MnNi2 [Cmcm, orthorhombic]
functional: DFT (PBEsol)
remark: not the ground state
lowest ω_opt(Γ) (< 0 if imaginary): 129.9 cm-1

HfCoNiSi2 [Cccm], -1.2% biaxial strain in the (001) plane
functional: r2SCAN meta-GGA
density of states within about 0.2 eV of the Fermi energy: 0.526 states/eV per atom
strain energy Es: 5.054 meV/atom
mean biaxial stress (tension positive): -5.041 GPa

ordered Mo0.25W0.75Rh2 [Cm, monoclinic], Cm-type ordering
functional: r2SCAN meta-GGA
computed band gap: 0.00 eV

K2Mg2SbBi [P4mm, tetragonal]
functional: DFT (PBEsol)
computed band gap: 0.85 eV

B-Ta2O5 [C2/c], +1.5% uniaxial strain along [100]
functional: HSE06 hybrid DFT
computed band gap: 4.53 eV
experimental value: unstrained Ta2O5 (phase not stated): band gap = 3.9 eV

B20 RuGe
functional: r2SCAN meta-GGA
optical absorption threshold at 10 per micron: 0.788 eV
reflectivity at 589 nm: 54.10 %
index of refraction n for 589 nm light: 5.107
imaginary refractive index (589 nm): 2.686
index of refraction n for 193 nm light: 2.593
imaginary refractive index (193 nm): 2.635

PNO2F6 [C2/m]
functional: rev-vdW-DF2
formation energy: -1.85 eV atom⁻¹

ordered Mg0.25Cd0.75Se0.25Te0.75 [P3m1, trigonal]
functional: r2SCAN meta-GGA
computed band gap: 1.03 eV

Ta4VW [P4mm, tetragonal]
functional: HSE06 hybrid DFT
remark: doubtful: it includes the strain energy of another functional's geometry
energy relative to the ordered Pmmm structure: -1.293 meV/atom

Lu3HfZn2Al6 [R3m, rhombohedral]
functional: PET-OMat-S (machine-learned potential)
lowest ω_opt(Γ) (< 0 if imaginary): 80.44 cm-1

Ni3In2Bi [P6/mmm, hexagonal]
functional: OFR2
density of states within about 0.2 eV of the Fermi energy: 0.707 states/eV per atom

WCo2Ni [I-4m2, tetragonal]
functional: r2SCAN meta-GGA
density of states within about 0.2 eV of the Fermi energy: 0.698 states/eV per atom
average Fermi velocity: 2.616 10⁵ m/s
spin polarization near EF: 5.60 %
largest local spin magnetic moment μ_spin: 1.461 μB

ordered Cs1.5Rb0.25K0.25AgP [Cm, monoclinic]
functional: DFT (PBEsol)
⟨d⟩ from the Ag site to its 2 NNs: 2.424 Å

Ac2HfN2Se2 [I4/mmm, tetragonal]
functional: SevenNet-0 (machine-learned potential)
K0: 102 GPa

NaBiSTe [R3m, rhombohedral]
functional: WC
conduction-band effective mass: 0.16 m_0

VHfCN [R3m, rhombohedral], uniaxially strained by -1.5% along [1-100]
functional: r2SCAN meta-GGA
cell volume per atom: 10.3 Å3/atom

C5H4N2O2 [P2_1/m, monoclinic], at p = 3 GPa
functional: r2SCAN+rVV10
computed band gap: 2.95 eV

InGaSSe2 [P3m1, trigonal]
functional: MN15-L
density of states within about 0.2 eV of the Fermi energy: 0.077 states/eV per atom

stannite CZSiS, (110) biaxial strain, ε = -0.8%
functional: r2SCAN meta-GGA
optical absorption threshold at 10 per micron: 3.016 eV
reflectivity at 589 nm: 23.70 %
index of refraction n for 589 nm light: 2.896
imaginary refractive index (589 nm): 0.064
index of refraction n for 193 nm light: 2.378
imaginary refractive index (193 nm): 1.499

ordered Cu2CdSi0.5Ge0.5S4 [Amm2, orthorhombic], in the Cu4Zn2SiGeS8 lattice
functional: HSE06 hybrid DFT
computed smallest direct gap: 2.260 eV

MnGa4 [Im-3m, cubic], (110) biaxial strain, ε = +1%
functional: HSE06 hybrid DFT
remark: not the ground state
computed band gap: 0.00 eV
experimental value: unstrained MnGa4 (Im-3m): band gap = 0 eV (a metal, no gap)

ordered MgGeSb0.5P0.5As [P1, triclinic]
functional: r2SCAN-L
computed smallest direct gap: 0.922 eV

Ag4Co [Ibam, orthorhombic]
functional: DFT (PBEsol)
density of states within about 0.2 eV of the Fermi energy: 0.720 states/eV per atom
spin polarization near EF: -58.66 %
largest local spin magnetic moment μ_spin: 1.652 μB

CuAgPO3 [Pc, monoclinic]
functional: HSE12s+SOC
computed band gap: 2.24 eV